hexagonal TaCu3Al2 [P63/mmc]
functional: r2SCAN meta-GGA
atomic volume: 13.6 Å³/atom

tetragonal ZrNI [P4/nmm]
functional: rev-vdW-DF2
formation energy: -1.62 eV atom⁻¹

rhombohedral CaSbO3 [R-3]
functional: SevenNet-l3i5+D3(BJ) (machine-learned potential)
GH: 53.26 GPa
VRH Young's modulus: 139.0 GPa
elastic stiffness constant C11: 225.5 GPa
elastic stiffness constant C12: 111.7 GPa
elastic stiffness constant C13: 72.57 GPa
elastic stiffness constant C33: 146.1 GPa

Cu2MoCl6 [R-3]
functional: r²SCAN+D3(BJ)
magnetic moment: 0.22 Bohr magnetons per atom

orthorhombic RuS2 [Pnnm]
functional: DFT-LDA
calculated min. direct gap: 1.568 eV
experimental value: RuS2 (Pa-3): smallest direct gap = 1.85 eV

Rh2Pd3Pt3 [C222]
functional: r2SCAN meta-GGA
calculated energy band gap: 0.00 eV

orthorhombic Cu2ZnGeTe3Se [Amm2], Cm ordering, 42% unlike pairs
functional: SevenNet-l3i5 (machine-learned potential)
atomic volume: 26.6 Å³/atom

orthorhombic CTe2 [Pbcn]
functional: r²SCAN+D3(BJ)
atomic volume: 35.0 Å³/atom

tetragonal Ba3GeS4 [P4/mmm], fixed Ba3SnS4 cell
functional: DFT-LDA
calculated min. direct gap: 1.357 eV

cubic Pb3SnS4 [Pm-3m]
functional: DFT-LDA
bulk modulus B: 66 GPa

β-NiC2O4
functional: DFT-LDA
remark: doubtful: it includes the strain energy of another functional's geometry
formation energy: -1.19 eV atom⁻¹
experimental value: formation enthalpy = -855.1 kJ/mol (powder)

orthorhombic SO2 [Aea2], under 1 GPa
functional: HSE06+D3
conduction-band effective mass: 2.28 m0

monoclinic Mg2Hg2Zn3CuS8 [Pm], fixed Mg2Hg2Zn3CdS8 cell
functional: LAK
density of states within about 0.4 eV of the Fermi energy: 0.324 states/eV per atom

rhombohedral BiSnPS6 [R3]
functional: DFT (PBEsol)
formation energy: -0.20 eV atom⁻¹

Zr2Ti3Cr [R-3m]
functional: PET-OMat-S (machine-learned potential)
atomic volume: 18.2 Å³/atom

MnAu3 [I4/mmm]
functional: MACE-MPA-0 (machine-learned potential)
remark: not the ground state
lowest zone-centre optic mode frequency (negative when imaginary): 51.20 cm⁻¹

Li2HPSe4 [P1]
functional: HSE06 hybrid DFT
formation energy: -0.58 eV atom⁻¹

orthorhombic Sr2NiTeO6 [Immm], 120° spin spiral
functional: HSE06 hybrid DFT
magnetic moment: 0.00 Bohr magnetons per atom

monoclinic Ta6CuC3S6 [C2/m]
functional: DFT (PBEsol)
formation energy: -0.93 eV atom⁻¹

HfPd4Sn3 [R-3m]
functional: DFT (PBEsol)
remark: doubtful: two programs disagree under PBEsol
193 nm refractive index: 1.337

cubic Ta3Zn [Pm-3n]
functional: vdW-DF-cx
atomic volume: 16.8 Å³/atom

trigonal AlBN2 [P3m1]
functional: DFT (PBEsol)
cell length a: 2.851 angstrom
c-axis length: 4.665 angstrom
density ρ: 3.327 g/cm3
avg. NN distance rNN: 1.641 angstrom
shortest bond length from B to its first coordination sphere: 1.518 angstrom
d_max from B to its first coordination shell: 1.518 angstrom

monoclinic K2CaCd2Te4 [C2/m]
functional: HSE06 hybrid DFT
average nearest-neighbor distance at the 10-coordinate Ca site: 3.467 angstrom

AlCo [Pnma], on the lattice of TiCo
functional: r2SCAN meta-GGA
avg. NN distance rNN: 2.434 angstrom
average nearest-neighbor distance at the 11-coordinate Al site: 2.650 angstrom